DFT results

hybrid DFT (HSE06) run on Er3InO (space group No. 221), with the lattice vectors of Sc3InO finished: calculated E_gap = 0.00 eV
evGW0@r2SCAN run on AgInTe2 (space group I-42m), +1% biaxial strain in the (110) plane, other dimensions held finished: calculated E_gap = 1.89 eV [measured: unstrained AgInTe2 (I-42d): band gap = 0.96 eV]